[r2SCAN] U2B2N (#166): energy of formation = -0.9 eV per atom
[r²SCAN+rVV10] NbSeI3 (C2/c): volume = 34 Å³ per atom
[HSE06] LiBO2 (Pna21): calculated band gap = 10.0 eV [observed: LiBO2 (P21/c): optical gap = 7.56 eV (vacuum-UV transmission cutoff)]
[PBE] Li4Ni9B6 (C222): volume = 9 Å³ per atom
[r²SCAN+U] cesium silver iron fluoride (Cs2AgFeF6) (#225): net moment = 0.0 μB per atom
[PBE] lutetium yttrium aluminum oxide (LuYAl2O6) (#31): energy of formation = -3.3 eV per atom
[r2SCAN] W-Co-Ir compound WCoIr2 (#63): volume = 14 Å³ per atom
[r2SCAN] Re-Mn compound ReMn (#227): net moment = 0.0 μB per atom